First-principles data

Formula  Symmetry  System  experiment  Theory  Remark  Result
La2Si3N4O3  P-421m  -  -  HSE03  -  computed band gap 3.89 eV
(100)-oriented rutile O2Ti surface  P42/mnm, no. 136  thickness t = 9.2 Å  O2Ti (P42/mnm): ionisation energy = 8 eV ((110) face)  r2SCAN  -  ionization energy 8.08 eV
Fe2Si2Y  I4/mmm, no. 139  -  -  PBEsol  -  density of states within about 0.2 eV of the Fermi level 0.937 states/eV per atom
Pd3PtTe4  -  thin film exposing the (10-10) face, roughly 7 Å in thickness, outermost Te sites occupied by Se  -  PBEsol  -  work function 5.23 eV
TiVO4  Pmn21  (100) surface, 7.4 Å film  -  PBE+U  -  largest spin moment on one atom 1.495 μB
(001)-oriented CoSSb surface  P213, no. 198  thickness t = 8.8 Å  -  HSE06  doubtful: the step to a band edge, which was taken from another method's bands, may not hold here  electron affinity 4.30 eV
ordered AlP0.75As0.25  I-42m, no. 121  at a (001) biaxial strain of -0.5%  -  PBEsol  -  computed widest gap near the Fermi level 1.231 eV; computed gap between filled and empty levels 1.231 eV
HPbOBr  Pnma  (100) surface, 3.6 Å film  -  HSE06@PBE  -  ionization energy 6.63 eV
ordered Ge0.25Si0.75O2  Cmmm, no. 65  -  -  HSE06  -  computed widest gap near the Fermi level 6.116 eV; computed gap between filled and empty levels 6.116 eV
BiMg2O12Sb3  Cmm2, no. 35  -  -  PBEsol  -  hole mass (harmonic mean over directions) 1.536 m_e; shear modulus (Hill average) 86.18 GPa; Young's modulus (Hill average) 219.5 GPa; highest zone-centre vibration of the computed cell 739.1 cm⁻¹; energy of mixing from MgBi2O6 and MgSb2O6 in the P42/mnm structure 3.415 meV/atom; Poisson's ratio (Hill average) 0.274
CoNi4Si10  Immm, no. 71  Zn-for-Ni substitution (Zn_Ni) (site 2 of 2), site fraction 1/8  -  PBE  -  density of states within about 0.4 eV of the Fermi level 0.283 states/eV per atom
(010)-oriented HfSi4V surface  Amm2, no. 38  thickness t = 7.1 Å  -  LDA  -  ionization energy 4.78 eV